Simulation summary

Q: What does rev-vdW-DF2 give for NiCuO4 in Amm2?
A: The density is 5.606 g/cm³, the mean distance to the nearest neighbour is 1.898 Å, the lattice constant a is 3.941 Å, the lattice constant b is 2.834 Å, the lattice constant c is 9.878 Å and the mean distance from the Ni site to its 6 nearest neighbours is 1.926 Å.

Task: estimate the CHGNet 0.3.0 (machine-learned potential) result for K2WCuF6 in Fm-3m (remark: without LO-TO splitting).
Answer: highest zone-center phonon frequency 513 cm⁻¹

Task: estimate the PET-OMat-S (machine-learned potential) result for Ru3Ir5 in Amm2, #38 (+2.4% biaxial strain in the (001) plane).
Answer: volume 14.7 Å³ per atom

Task: estimate the DFT (PBEsol) result for MgGeN2 in R3m, #160 (+1.5% biaxial strain in the (0001) plane, other dimensions held).
Answer: energy relative to the unstrained cell 5.645 meV/atom and mean in-plane stress, positive in tension 5.000 GPa

Q: What does WC give for ZB InP (-1% biaxial strain in the (001) plane)?
A: The mean electron effective mass is 0.03 electron masses.
Measurements on unstrained InP (zincblende, F-43m) find an electron mass of 0.08 m_e (298 K).

Task: estimate the DFT (PBE) result for Ni5BiAs in Fd-3m, #227.
Answer: lattice constant a 11.59 Å

Task: estimate the PET-OMat-S (machine-learned potential) result for FeCoB2 in P21/m (-2% biaxial strain in the (100) plane).
Answer: volume 7.7 Å³ per atom

Task: estimate the revTPSS result for YCrO3 in Pnma, #62 (remark: not the ground state).
Answer: net magnetic moment 0.60 μB per atom

Task: estimate the PET-OMat-S (machine-learned potential) result for ordered Hf0.25Zr0.5Ti0.25Si in Pm, #6.
Answer: bulk modulus 142 GPa

Q: What does DFT (PBE) give for VTaC2 in R-3m, #166?
A: The formation energy is -0.54 eV per atom.

Task: estimate the DFT-LDA result for ZrSi2O6 in C222, #21 (at 1.5 GPa) (remark: doubtful).
Answer: hole mass (harmonic mean over directions) 1.764 m_e

Q: What does PBE+D3(BJ) give for MoReS4 in P-6m2, #187 (at 6 GPa)?
A: The lattice constant a is 3.078 Å, the lattice constant c is 11.44 Å, the density is 7.260 g/cm³, the mean distance to the nearest neighbour is 2.382 Å, the shortest distance from Re to its first shell of neighbours is 2.385 Å and the longest distance from Re to its first shell of neighbours is 2.385 Å.

Task: estimate the DFT (PBE) result for Zn3S2Se in P3m1, #156.
Answer: elastic constant C33 122.0 GPa, elastic constant C44 26.64 GPa, Poisson's ratio (Hill average) 0.294, longitudinal speed of sound in a polycrystal 4.896 km/s, transverse speed of sound in a polycrystal 2.642 km/s and elastic Debye temperature 316.8 K

Q: What does SevenNet-l3i5 (machine-learned potential) give for Pb3SnO in Pm-3m, #221?
A: The lowest optical phonon at the zone centre (negative if imaginary) is -140.1 cm⁻¹.

Q: What does revPBE give for TiMo in Cmmm, #65 (-0.5% biaxial strain in the (001) plane)?
A: The density of states within about 0.2 eV of the Fermi level is 1.244 states/eV per atom and the mean Fermi velocity is 4.309 10⁵ m/s.

Task: estimate the LAK result for AlB6N4P3 in Cm, #8 (remark: doubtful).
Answer: density of states within about 0.4 eV of the Fermi level 0.081 states/eV per atom

Task: estimate the PBE+U result for Sr2MnOsO6 in I4/m, #87.
Answer: formation energy -2.42 eV per atom

Task: estimate the MACE-MPA-0 (machine-learned potential) result for ScInGa2O6 in R3, #146 (-1.5% biaxial strain in the (0001) plane).
Answer: energy relative to the unstrained cell 5.714 meV/atom and mean in-plane stress, positive in tension -5.501 GPa

Task: estimate the DFT-LDA result for 4H-Ge in P63/mmc, #194 (started as P63/mmc).
Answer: volume 21.8 Å³ per atom
Experiment gives Ge (Fd-3m) a volume of 22.64 Å³/atom (298 K, diffraction).

Task: estimate the WC result for Hf2NbTiO8 in I-42m.
Answer: formation energy -3.25 eV per atom

Task: estimate the rev-vdW-DF2 result for CdGeSb2Se5 in P3m1, #156.
Answer: lattice constant a 4.060 Å, lattice constant c 15.94 Å, density 6.009 g/cm³, mean distance to the nearest neighbour 2.819 Å, shortest distance from Cd to its first shell of neighbours 2.833 Å and longest distance from Cd to its first shell of neighbours 2.848 Å

Task: estimate the PET-OMat-S (machine-learned potential) result for SnSi6Ge7 in R3, #146 (-1.6% biaxial strain in the (0001) plane).
Answer: volume 22.3 Å³ per atom

Q: What does optB86b-vdW give for GaBAsSb in R3m, #160?
A: The volume is 20.8 Å³ per atom.

Q: What does PET-OMat-S (machine-learned potential) give for ZnBi2O6 in P42/mnm, #136?
A: The volume is 13.6 Å³ per atom.